BrCl₂ISr₂ in P-6m2 by LDA -> electron effective mass 0.42 mₑ
HfSiO4 in Cmmm, (010) surface, 13.1 Å film by PBE -> surface energy per unit area 1.14 J m⁻²
L10 PdAu in P4/mmm by WC (remark: doubtful) -> electronic density of states near the Fermi level (within about 0.4 eV) 0.731 states/eV per atom
CGe in P6₃/mmc, isolated sheet, 1L nanosheet by rev-vdW-DF2 -> CBM depth below vacuum 2.97 eV
Cd3S2Se in C2, Bi substituting for Se, 1 in 4 by PBE (remark: doubtful: the moment doesn't fit the electron count, so bands are partly filled on this k-mesh) -> net μ_spin per cell 0.582 Bohr magnetons, maximum atom-resolved spin moment 0.128 Bohr magnetons
Ag₃Zn(0001) slab in P6₃/mmc, 9.3-Å-thick slab by LDA -> theoretical energy gap 0.00 eV
Al₂InN₄Sc in I-4, (001) biaxial strain, ε_∥ = -1% by LDA -> theoretical largest energy gap near the Fermi level 2.624 eV, theoretical HOMO-LUMO energy gap ΔE_HL 2.624 eV
H4NF in P63mc, neutral F vacancy, 36-atom cell by r²SCAN -> mean outward relaxation of the nearest neighbours around the defect 0.035 Å, maximum displacement of a host atom from its unrelaxed position 0.043 Å
Cu₃NbSSe₃ in R3m by PBE -> m_h* (harmonic average over directions) 0.647 mₑ, Voigt–Reuss–Hill shear modulus 23.21 GPa, E_Hill 57.18 GPa, highest zone-center phonon frequency of the computed cell 403.6 cm-1, alloy formation enthalpy from the P-43m parent compounds Cu₃NbS₄ and Cu₃NbSe₄ -2.287 meV atom⁻¹, Voigt-Reuss-Hill Poisson ratio ν_VRH 0.232
Bi₂S₃ in C2/m by PBE+D3(BJ) -> Voigt–Reuss–Hill shear modulus 23.74 GPa, E_Hill 58.69 GPa; vs lab value: Bi2S3 (Pnma): Young's modulus = 41.5 GPa
Al₂As₃Ga, (100)-oriented film, slab thickness ca. 10 Å, Miller indices {110} in the underlying cubic lattice, P substitution at the outermost As positions by PBEsol -> ionization potential 5.35 eV
AlCoMo₂ in F-43m, neutral molybdenum vacancy (next to 4 Co and 4 Mo), 32-atom supercell by PBEsol -> electronic density of states near the Fermi level (within about 0.4 eV) 0.976 states/eV per atom